HSE06 predicts that W₂TaS₄ (C2/m, No. 12) has a volume of 16.3 Å³ per atom.

PBEsol gives CuCo₃ (I4/mmm, No. 139) a volume of 10.6 Å³ per atom.

r2SCAN+rVV10 predicts that CrLu₂O₆ (I-42m, No. 121) has a volume of 12.7 Å³ per atom.

r2SCAN+rVV10 gives sodium tin bromide (NaSnBr₃) (Cmc2₁, No. 36) a volume of 31.6 Å³ per atom.

r2SCAN+D4 predicts that CuTlSSe (I212121) has a volume of 23.6 Å³ per atom.

r2SCAN+SOC predicts that Lu₃Sb₂S (P-3m1, No. 164) has a volume of 24.9 Å³ per atom.

PET-OMat-S (machine-learned potential) predicts that Co₂IrTi₃ (P4/mmm, No. 123) has a volume of 13.9 Å³ per atom.

HSE06 predicts that Ir₇Ag (P4/mmm, No. 123) has a volume of 14.4 Å³ per atom.

HSE06+D3(BJ) gives SnHfS₂Te₂ (P3m1, No. 156) a volume of 25.3 Å³ per atom.

SOGGA predicts that Zn₂TiSi (P4/mmm, No. 123) ((001) biaxial strain, ε = +1%) has a volume of 13.9 Å³ per atom.

HSE06 predicts that CaMn2Ge2 (Fmmm) has a volume of 20.3 Å³ per atom. Experimentally, CaMn2Ge2 (I4/mmm) has a volume of 18.92 Å³/atom (diffraction).

MS0 predicts that InN (F-43m) (-2.4% uniaxial strain along [111]) has a volume of 15.6 Å³ per atom. In the lab, unstrained InN (P63mc) shows a volume of 15.39 Å³/atom (diffraction).

HISS gives CuTa₂Hf (P4/mmm, No. 123) a volume of 17.6 Å³ per atom.

HSE06 predicts that LaKO₂ (P6₃/mmc, No. 194) has a volume of 18.7 Å³ per atom. In the lab, LaKO2 (R-3m) shows a volume of 18.49 Å³/atom (diffraction).

HISS gives In4AsBi3 (P-43m) a volume of 34.9 Å³ per atom.

MS1 gives In₃NP₂ (P3m1, No. 156) a volume of 22.4 Å³ per atom.

r2SCAN+D3(BJ) predicts that Nb₂PdS₄Se₂ (C2/m, No. 12) (uniaxial strain ∥ [010]: -0.5%) has a volume of 20.1 Å³ per atom.

PBEsol gives ZnCu₂Hf (Fm-3m, No. 225) a volume of 14.1 Å³ per atom.

HSE06 predicts that InLi₂Na₃O₄ (C2, No. 5) has a volume of 14.2 Å³ per atom.

HSE06 predicts that Zn4SSe2Te (R3m) has a volume of 23.7 Å³ per atom.

PBEsol gives yttrium zirconate (Y₂Zr₂O₇) (C2/m, No. 12) a volume of 16.1 Å³ per atom.

PBEsol predicts that ordered In₀.₄Al₀.₆As (I-4m2, No. 119) (P = 2 GPa) has a volume of 24.1 Å³ per atom.

r2SCAN+SOC gives PdSr₃Ba₂ (Immm, No. 71) ((001) biaxial strain, ε = -0.8%) a volume of 50.5 Å³ per atom.

rev-vdW-DF2 gives SrN6 (Fddd) a volume of 15.1 Å³ per atom.